| Crystal | Space group | lab value | Functional | Atomic volume [Å³/atom] |
|---|---|---|---|---|
| monoclinic bismuth iodate sulfate | P21/c | - | DFT (r2SCAN) | 14 |
| orthorhombic IrV7O16 | Cmmm | - | r2SCAN+U | 10 |
| Ag2Mg2CdSe4 | R-3m | - | r2SCAN+rVV10 | 21 |
| tetragonal K5MnZrNbO5F6 | P4 | - | r2SCAN+U+rVV10 | 15 |
| orthorhombic Fe5NiB2 | Amm2 | - | DFT (r2SCAN) | 10 |
| hexagonal MgCuSi | P63/mmc | - | DFT (r2SCAN) | 15 |
| rhombohedral InSbTe3 | R3m | - | r2SCAN+rVV10 | 32 |
| monoclinic Cu2ZnSiTeSe3 | Cm | - | DFT (r2SCAN) | 22 |
| cubic Pb4NiS4 | P-43m | - | DFT (r2SCAN) | 25 |
| tetragonal Mg2ZnS3 | I-4m2 | - | hybrid DFT (HSE06) | 22 |
| monoclinic ZnWO3F2 | C2/m | - | r2SCANh | 13 |
| tetragonal LaMg2TaN4 | I-42m | - | DFT (r2SCAN) | 14 |
| D024 ZrPt3 | - | ZrPt3 (Pm-3m): volume 15.88 Å³/atom (diffraction) | r2SCAN+rVV10 | 16 |
| hexagonal perovskite Ba5Nb4O15 | - | volume 14.28 Å³/atom (298 K, diffraction) | DFT (r2SCAN) | 14 |
| cubic Sr3NdO4 | Pm-3m | - | DFT (r2SCAN) | 17 |
| Cu7Ni2Te12 | Pm | - | r2SCAN+rVV10 | 24 |
| tetragonal strontium ferrate(VI) | I41/a | - | DFT (r2SCAN) | 14 |
| Li2HgSiSe4 | Pmn21 | - | r2SCAN+rVV10 | 24 |
| cubic Ba2Hf2Si3O12 | P213 | - | DFT (r2SCAN) | 14 |
| monoclinic Ca3Ni8ScO16 | Pm | - | DFT (r2SCAN) | 10 |
| AlTaO4 | C2/m | volume 11.73 Å³/atom (diffraction) | DFT (r2SCAN) | 12 |
| triclinic Zr8O15 | P1 | - | DFT (r2SCAN) | 12 |
| PtAlSn | F-43m | - | r2SCAN+rVV10 | 19 |
| Ca2MgTe3 | R-3m | - | r2SCAN+rVV10 | 30 |
| trigonal LiMgAlF6 | P312 | - | DFT (r2SCAN) | 10 |
| Hf2PbC | R-3m | - | DFT (r2SCAN) | 18 |
| tetragonal HfGeVN4 | P4122 | - | DFT (r2SCAN) | 11 |
| tetragonal scandium orthotantalate | I41/a | - | DFT (r2SCAN) | 11 |
| hexagonal ZrTi | P-6m2 | - | DFT (r2SCAN) | 20 |
| TiNb2W2C5 | R-3m | - | DFT (r2SCAN) | 11 |
| tetragonal La2SnH | P4/nmm | - | DFT (LDA) | 24 |
| tetragonal CoMn5N4 | P4/mmm | - | DFT (r2SCAN) | 10 |